Cd4Te6O13Cl6 (P-1): theory against experiment

Volume. Calculations give 17.4 Å³/atom with r²SCAN+rVV10 and 17.59 Å³/atom with r²SCAN+D4. In the lab it is 17.57 Å³/atom (293 K, diffraction).